Simulation summary

cubic potassium hexabromostannate (No. 225), -1% (110) biaxial strain
functional: PBE
lowest zone-center optical phonon frequency (negative if imaginary): -32.44 1/cm

ordered Cd0.5Hg0.5O (No. 123)
functional: r²SCAN
density of states within about 0.2 eV of the Fermi energy: 0.140 states/eV per atom

CdMnTe2 (No. 8), -1.5% (001) biaxial strain
functional: PBEsol
cell parameter a: 7.584 Å
cell parameter along the b axis: 4.446 Å
cell parameter along the c axis: 7.828 Å
calculated density: 5.619 g/cm^3
average nearest-neighbor distance ⟨d_NN⟩: 2.690 Å
minimum first-shell distance around Cd: 2.778 Å

FeBiBr (Pmn21)
functional: SevenNet-l3i5 (machine-learned potential)
formation energy from the elements: 0.0 eV/atom

lautite (CuAsS) (Pnma), -1% biaxial strain in the (001) plane
functional: PBE
calculated E_g: 0.0 eV

titanium dioxide (TiO2) (No. 180)
functional: MACE-MPA-0 (machine-learned potential)
volume per atom: 20 Å³ per atom
experiment: TiO2 (P42/mnm): volume 10.41 Å³/atom (diffraction)

alpha-germanium, 8 GPa
functional: rSCAN
calculated E_g^dir: 1.243 eV

FePdNi2 (No. 160)
functional: AM05
calculated E_g: 0.0 eV